Task: estimate the PBE0 result for L21 Ni₂ZrAl.
Answer: spin moment of Ni 0.00 μB

Task: estimate the DFT-LDA result for MgNi₃C (space group No. 221).
Answer: spin moment of Ni 0.00 μB

Task: estimate the MS2 result for hexagonal Ni₂P.
Answer: spin moment of Ni 0.00 μB

Q: What does RPBE give for gamma′-Ni₃Al?
A: The spin moment of Ni is 0.29 μB.
In the lab, Ni3Al (Pm-3m) shows an ordered moment of 0.075 μB (cubic Cu3Au type (L1_2), for Ni, magnetisation).